First-principles data

## InGaS3 [#161]
DFT (PBE) results
volume: 20.8 Å³/atom

## TaSi2C3 [P3m1]
SevenNet-0 (machine-learned potential) results
volume: 11.7 Å³/atom

## TiMoSi4 [#11]
r2SCAN meta-GGA results
volume: 14.2 Å³/atom

## A15 V3Si
PET-OMat-S (machine-learned potential) results
volume: 13.0 Å³/atom
expt.: volume = 13.30 Å³/atom (diffraction)

## Ga3P2Bi [#119]
DFT-LDA results
volume: 23.2 Å³/atom

## CoRh4Al5 [#83]
MACE-MPA-0 (machine-learned potential) results
volume: 13.2 Å³/atom

## Cs2AgAlF6 [#225]
DFT (PBEsol) results
volume: 16.2 Å³/atom

## W2Mo2S3Te5 [#6], +0.75% uniaxial strain along [100]
PBE+D3(BJ) results
volume: 22.0 Å³/atom

## SnSi2 [#139]
MACE-MPA-0 (machine-learned potential) results
volume: 19.8 Å³/atom

## CeBi2FeO6 [#146], at 20 GPa
CHGNet 0.3.0 (machine-learned potential) results
volume: 12.8 Å³/atom

## Pd2GeIn [#21]
DFT (PBEsol) results
volume: 17.0 Å³/atom

## YAlO3 [#74]
DFT (PBEsol) results
volume: 10.1 Å³/atom
expt.: YAlO3 (P63/mmc): volume = 12.34 Å³/atom (diffraction)

## NaC12 [P6/mmm]
rev-vdW-DF2 results
volume: 9.4 Å³/atom

## Y2SSe2 [#187], +1% biaxial strain in the (0001) plane
DFT (PBEsol) results
volume: 29.5 Å³/atom

## NaYF4 [#166], at 7.5 GPa
DFT (PBE) results
volume: 12.9 Å³/atom

## SbGaSe2Te [#8]
PBE+D3(BJ) results
volume: 25.4 Å³/atom

## LuYNi4Si4 [C2/m], -1.5% biaxial strain in the (001) plane
DFT (PBEsol) results
volume: 14.1 Å³/atom

## SnZnTe2 [R3m]
rev-vdW-DF2 results
volume: 33.2 Å³/atom

## MoHg7 [#225]
DFT (PBEsol) results
volume: 20.4 Å³/atom

## Ni4AuCuSn2 [R-3m], +3% biaxial strain in the (0001) plane
DFT (PBE) results
volume: 15.0 Å³/atom

## ScAl7N8 [Pm]
PET-OMAD-S+D3(BJ) (machine-learned potential) results
volume: 10.7 Å³/atom

## ZnMn2Te4 [#227]
CHGNet 0.3.0 (machine-learned potential) results
volume: 27.8 Å³/atom

## In3AlB2As6 [Cm], at 2.5 GPa
r2SCAN meta-GGA results
volume: 21.4 Å³/atom

## ZrVW [#74], -1.5% biaxial strain in the (001) plane
DFT (PBE) results
volume: 17.4 Å³/atom

## Li8HfO6 [#148], +2.4% biaxial strain in the (0001) plane
PET-OMAD-S (machine-learned potential) results
volume: 9.0 Å³/atom

## KNO2 [Cm]
MACE-MPA-0+D3(BJ) (machine-learned potential) results
volume: 18.6 Å³/atom
expt.: volume = 18.41 Å³/atom (diffraction)

## NaVS2 [#160]
MACE-MPA-0 (machine-learned potential) results
volume: 18.2 Å³/atom
expt.: volume = 16.98 Å³/atom (diffraction)

## Ge3C [P3m1]
DFT (PBE) results
volume: 17.8 Å³/atom

## In2O3 [C2/m]
DFT (PBEsol) results
volume: 12.3 Å³/atom
expt.: In2O3 (R-3c): volume = 12.61 Å³/atom (diffraction)

## Ga3P2As [#44]
DFT (PBEsol) results
volume: 20.9 Å³/atom

## NbWMo2Ge8 [#47], +1% uniaxial strain along [100]
DFT (PBE) results
volume: 15.9 Å³/atom

## ScPb2TaO6 [Pmm2]
r2SCAN meta-GGA results
volume: 13.8 Å³/atom